Computed values

DFT-LDA run on In3GaSe3S (P3m1) finished: E_f = -0.51 eV per atom
PBE+D3(BJ) run on W3NbS2Se6 (P3m1) finished: E_f = -0.72 eV per atom
r2SCAN meta-GGA run on ordered InTe0.5S0.5 (R-3m) finished: E_f = -0.43 eV per atom
DFT (PBE) run on PtFe (P-6m2) (remark: doubtful: it includes the strain energy of another functional's geometry) finished: E_f = -0.09 eV per atom [expt.: PtFe (P4/mmm): formation enthalpy = -46 kJ/mol (high-temperature direct synthesis calorimetry)]
DFT (PBEsol) run on PbSiO4 (Pmn21) finished: E_f = -1.66 eV per atom
r2SCAN meta-GGA run on W2TiSi3 (Cm) finished: E_f = -0.29 eV per atom
PET-MAD-S 1.6+D3(BJ) (machine-learned potential) run on PbZnSiSe4 (I-4) finished: E_f = -0.51 eV per atom
RPBE run on BaPbF2I2 (R-3m) finished: E_f = -2.02 eV per atom
DFT-LDA run on Ti2Co2GeSi (Pmn21) (remark: doubtful: it includes the strain energy of another functional's geometry) finished: E_f = -0.79 eV per atom
DFT (PBE) run on Ge3Sb4 (P6_3/m) (remark: doubtful: it includes the strain energy of another functional's geometry) finished: E_f = 0.26 eV per atom
DFT (PBEsol) run on AgGaTe2 (I4/mcm) finished: E_f = 0.02 eV per atom [expt.: AgGaTe2 (I-42d): formation enthalpy = -140.2 kJ/mol]
DFT (PBEsol) run on Fe3Si (Pm-3n) (remark: doubtful: it includes the strain energy of another functional's geometry) finished: E_f = -0.30 eV per atom [expt.: Fe3Si (Fm-3m): formation enthalpy = -93.8 kJ/mol, or -0.243 eV/atom (298 K)]
DFT (PBE) run on MnPtNi6 (P4/mmm) (remark: doubtful: it includes the strain energy of another functional's geometry) finished: E_f = -0.06 eV per atom
r2SCAN meta-GGA run on Sr2BiNbO6 (P4/mmm) (remark: doubtful: it includes the strain energy of another functional's geometry) finished: E_f = -2.45 eV per atom
DFT (PBE) run on La7Co3 (P6_3mc) finished: E_f = -0.10 eV per atom
PET-OMAD-S (machine-learned potential) run on wurtzite AlSb finished: E_f = -0.12 eV per atom [expt.: AlSb (F-43m): formation enthalpy = -12.034 kcal/mol, or -0.26092 eV/atom (298 K)]